First-principles data

| crystal | space group | system | theory | volume [Å³ per atom] | experiment |
|---|---|---|---|---|---|
| cubic BAs | #216 | +2% [001] uniaxial strain | DFT (r2SCAN) | 13.9 | unstrained BAs (F-43m): volume 13.63 Å³/atom (diffraction) |
| tetragonal ZnRh3 | #139 | - | hybrid DFT (HSE06) | 13.5 | - |
| RuRh2Zn | Cmmm | - | MACE-MPA-0 (machine-learned potential) | 14.1 | - |
| Ca2Rh3Ni | R-3m | +2% uniaxial strain along [1-100] | hybrid DFT (HSE06) | 17.0 | - |
| monoclinic In2Ga2S3Se | #8 | - | r2SCAN+D3(BJ) | 24.7 | - |
| rhombohedral Sr2HgO3 | #166 | - | MACE-MPA-0 (machine-learned potential) | 19.7 | - |
| trigonal Mg2PbS3 | #164 | - | r2SCAN-L | 20.2 | - |
| tetragonal InGa2AlSb4 | #82 | - | DFT-PBEsol | 30.2 | - |
| orthorhombic Ba2SnS4 | #40 | - | DFT (r2SCAN) | 30.7 | Ba2SnS4 (Pna21): volume 29.54 Å³/atom (diffraction) |
| SnTi3CGe3 | P3m1 | - | hybrid DFT (HSE06) | 18.4 | - |
| tetragonal Zr2SiGeO8 | #119 | - | rVV10 | 11.7 | - |
| tetragonal LuInGa2N4 | #82 | - | optB88-vdW | 14.1 | - |
| orthorhombic La3AsS2 | #71 | - | DFT-PBEsol | 25.8 | - |
| rhombohedral ScTl2InCl6 | #146 | -3% [1-100] uniaxial strain | MACE-MPA-0 (machine-learned potential) | 33.9 | - |
| ZnHg3Se4 | Amm2 | - | DFT-PBEsol | 28.6 | - |
| tetragonal Nb2SiP | #99 | - | DFT (r2SCAN) | 15.8 | - |
| rhombohedral ordered In0.5Ga0.5P | #166 | - | r2SCAN+D3(BJ)-ATM | 22.8 | - |
| orthorhombic GaAl2NP2 | #44 | external pressure of 4.5 GPa | PBEsol+D3(BJ) | 15.9 | - |
| monoclinic TaSn3Se8 | #10 | - | r2SCAN+D3(BJ) | 25.7 | - |
| rhombohedral ordered Sn0.5Ge0.5 | #166 | external pressure of 2 GPa | DFT-PBEsol | 27.7 | - |
| rhombohedral Sn2Cd3Se2Te3 | #160 | - | DFT-PBEsol | 26.6 | - |
| tetragonal ZrRhAl2 | #123 | - | DFT (LDA) | 15.8 | - |
| rhombohedral RbCeS2 | #166 | - | PET-OMat-S (machine-learned potential) | 30.3 | volume 29.77 Å³/atom (293 K, diffraction) |
| cubic ZnPdP | #216 | - | rMS-RPBEl | 15.8 | - |
| orthorhombic MgSb2 | #33 | - | DFT (r2SCAN) | 36.1 | - |
| 8H-SiC | - | external pressure of 6 GPa | MEAM (force field) | 10.1 | SiC (8-layer polytype, P63mc) at ambient pressure: volume 10.34 Å³/atom (diffraction) |
| rhombohedral PbSi8C | #160 | - | r2SCAN+SOC | 19.7 | - |
| cubic ScCo2In | #225 | - | SevenNet-l3i5 (machine-learned potential) | 15.0 | - |
| trigonal MgHg2Zn3Te6 | #156 | - | DFT (LDA) | 30.1 | - |
| tetragonal SrAgSi3 | #107 | - | DFT-PBEsol | 19.2 | - |
| tetragonal HfScCu | #129 | - | DFT-PBEsol | 18.6 | - |
| orthorhombic YTi2Co2 | #69 | - | DFT-PBEsol | 16.3 | - |